In experiments on FeBr2 (CdI2 type, P-3m1), the ordered moment is 4.4 μB (for Fe, extrapolated to 0 K). In experiments on FeBr2 (P-3m1), the saturation moment per atom is 1.416 μB (in a saturating field, 4.2 K, magnetization above the metamagnetic transition at 3.15 T). With HSE06+D3, we obtain for FeBr2 (Pnnm) a highest magnetic moment on any atom of 3.60 Bohr magnetons, a magnetization of 0.00 T and an energy change from FM to the most stable non-FM ordering of -45 meV per magnetic atom.
Calculations on monoclinic AgMo$_3$O$_6$(PO$_4$)$_2$ (P2$_1$/m, monoclinic) with r²SCAN+U (remark: the magnetic order is undecided) yield a highest magnetic moment on any atom of 0.41 Bohr magnetons, a magnetization of 0.05 T and an energy change from FM to the most stable non-FM ordering of -1 meV per magnetic atom.
Calculations on monoclinic tantalum cobalt germanide TaCo$_4$Ge$_4$ (P2$_1$, monoclinic) with r2SCAN yield a highest magnetic moment on any atom of 1.18 Bohr magnetons, a magnetization of 0.00 T, a Fermi-level spin polarization magnitude of 46 % and an energy change from FM to the most stable non-FM ordering of -31 meV per magnetic atom.
Calculations on orthorhombic (H$_3$O)Fe$_2$O(AsF$_6$)$_4$F (Pmc2$_1$, orthorhombic) with r²SCAN+U+rVV10 yield a highest magnetic moment on any atom of 3.78 Bohr magnetons, a magnetization of 0.00 T and an energy change from FM to the most stable non-FM ordering of -171 meV per magnetic atom.
With HSEsol, we obtain for tetragonal Na$_2$MgMn$_2$P$_2$F$_2$ (I4/mmm, tetragonal) a highest magnetic moment on any atom of 4.00 Bohr magnetons and a magnetization of 0.00 T.
Calculations on orthorhombic TaVWCrAgAl (Amm2, orthorhombic) with r2SCAN yield a highest magnetic moment on any atom of 2.94 Bohr magnetons, a magnetization of 0.16 T and a Fermi-level spin polarization magnitude of 1 %.
With PBEsol, we obtain for hexagonal niobium vanadium nitride NbVN$_2$ (P6$_3$/mmc, hexagonal) a highest magnetic moment on any atom of 0.68 Bohr magnetons, a magnetization of 0.00 T, a Fermi-level spin polarization magnitude of 0.00 % and an energy change from FM to the most stable non-FM ordering of -13 meV per magnetic atom.
With r²SCAN+U, we obtain for orthorhombic strontium copper oxide SrCu$_3$O$_4$ (Pmmm, orthorhombic) a highest magnetic moment on any atom of 0.63 Bohr magnetons, a magnetization of 0.00 T and an energy change from FM to the most stable non-FM ordering of -17 meV per magnetic atom.
With r²SCAN+U+rVV10, we obtain for trigonal NiSc$_2$SbO$_6$ (P$\bar{3}$1m, trigonal) a highest magnetic moment on any atom of 1.60 Bohr magnetons, a magnetization of 0.00 T, a Fermi-level spin polarization magnitude of 0.00 % and an energy change from FM to the most stable non-FM ordering of -10 meV per magnetic atom.
Calculations on trigonal iron indium oxide Fe$_4$In$_2$O$_9$ (P$\bar{3}$c1, trigonal) with r2SCAN yield a highest magnetic moment on any atom of 3.80 Bohr magnetons, a magnetization of 0.00 T and an energy change from FM to the most stable non-FM ordering of -241 meV per magnetic atom.
With PBEsol, we obtain for Tc3MnRu3B3 (P63mc) a highest magnetic moment on any atom of 1.32 Bohr magnetons, a magnetization of 0.00 T, a Fermi-level spin polarization magnitude of 0.00 % and an energy change from FM to the most stable non-FM ordering of -17 meV per magnetic atom.
Calculations on trigonal gadolinium indium oxide Gd$_3$In$_5$O$_{12}$ (P$\bar{3}$m1, trigonal) with r2SCAN yield a highest magnetic moment on any atom of 6.87 Bohr magnetons, a magnetization of 0.00 T and an energy change from FM to the most stable non-FM ordering of -4 meV per magnetic atom.
With r2SCAN, we obtain for triclinic Cu$_2$ZrGeO$_6$ (P1, triclinic) a highest magnetic moment on any atom of 0.67 Bohr magnetons, a magnetization of 0.00 T and an energy change from FM to the most stable non-FM ordering of -10 meV per magnetic atom.
Calculations on orthorhombic calcium vanadium oxide Ca$_2$VO$_4$ (Pbca, orthorhombic) with HSE06 yield a highest magnetic moment on any atom of 0.76 Bohr magnetons, a magnetization of 0.00 T and an energy change from FM to the most stable non-FM ordering of -40 meV per magnetic atom.
With r²SCAN+rVV10, we obtain for LaVP2 (Cmm2) a highest magnetic moment on any atom of 0.38 Bohr magnetons, a magnetization of 0.00 T and a Fermi-level spin polarization magnitude of 5 %.
Calculations on monoclinic NaPbNdIrO$_6$ (P2$_1$, monoclinic) with r2SCAN (remark: 4f moments left out) yield a highest magnetic moment on any atom of 1.00 Bohr magnetons, a magnetization of 0.00 T and an energy change from FM to the most stable non-FM ordering of -109 meV per magnetic atom.